Simulation summary

| Formula | Symmetry | Case | Functional | Cell volume per atom [A^3/atom] | expt. |
|---|---|---|---|---|---|
| rhombohedral CaMnF2I2 | No. 166 | - | DFT (PBE) | 34 | - |
| monoclinic Ga4ScAlN6 | No. 8 | - | r²SCAN+D3(BJ)-ATM | 12 | - |
| Ga3PAs2 | Pmn21 | - | GFN1-xTB (tight binding) | 24 | - |
| orthorhombic HfPdSi | No. 62 | at 5 GPa | PET-MAD-S 1.6+D3(BJ) (machine-learned potential) | 15 | HfPdSi (Pnma) at ambient pressure: volume = 16.05 Å³/atom (diffraction) |
| tetragonal Sr2ZrNbO6 | No. 123 | at 9 GPa | PET-OMat-S (machine-learned potential) | 13 | - |
| tetragonal Sr2AlNbO6 | No. 123 | -0.75% [100] uniaxial strain | DFT (PBEsol) | 12 | - |
| tetragonal CdMgTe2 | No. 123 | - | PET-OMat-S (machine-learned potential) | 28 | - |
| Rb2KFeF6 | Fm-3m | - | MACE-MPA-0+D3(BJ) (machine-learned potential) | 18 | volume = 17.44 Å³/atom (293 K, diffraction) |